At the r2SCAN level, α-plumbous fluoride(010) surface (film thickness 3.9 Å) (remark: doubtful: it includes the strain energy of another functional's geometry) shows a surface energy σ of 0.27 J/m².
At the PBE0@PBE level, the (010) surface of Ta2O5 (space group Cmmm) (19.5 Å film) shows an E_vac − E_VBM of 7.21 eV.
At the rev-vdW-DF2 level, 2H-MoSSe (space group P6_3mc) shows a calculated largest energy gap near the Fermi level of 0.761 eV and a calculated E_gap (HOMO-LUMO) of 0.761 eV. In the lab, MoSSe (P3m1) shows an optical gap of 1.78 eV (film, 1 layer, 0 K, photoluminescence of the neutral exciton).
At the PBE level, a two-dimensional structure of TiPI (space group P3m1) (1-layer slab) (remark: doubtful) shows an electron affinity χ of 3.81 eV.
According to PBEsol, IrPtCu2Al8 (space group P422) has an E_form of -0.45 eV per atom.
At the PBE level, a neutral F interstitial in Mg2TiGeO6 (space group R3) (40-atom cell, from the pure elements) shows a ΔE_f of 1.60 eV.
At the HSE06+D3(BJ) level, v_Se (q = 0) (site 1 of 2) in ordered GaTe0.25Se0.5S0.25 (space group P3m1) (32-atom host supercell) shows a calculated largest energy gap near the Fermi level of 0.408 eV and a calculated E_gap (HOMO-LUMO) of 0.408 eV.
According to PBEsol, diplatinum silicide (Pt2Si) (space group I4/mmm) has a D(E) averaged from about 0.2 eV below to about 0.2 eV above E_F of 0.253 states/eV per atom and a Fermi-surface average of v_F of 10.44 10⁵ m/s.
According to MS2, Zn substituting for Al in GaAlN2 (space group P3m1) (25% Zn) has a calculated largest energy gap near the Fermi level of 2.682 eV and a calculated E_gap (HOMO-LUMO) of 0.000 eV.
According to PBEsol, germanium(IV) selenide (GeSe2) (space group P3_121) (remark: doubtful) has an ε(0) of 16.7.
At the MACE-MPA-0 (machine-learned potential) level, Pd2Ni3 (space group C2/m) shows a V/N of 12.8 Å3/atom.
According to WC, a slab model of the (110) surface of PdNi (around 9 Å thick, {100} surface in the parent cubic setting, substitutional Pt on the outermost Pd sites) has a magnetic moment per atom of 0.54 μ_B/atom.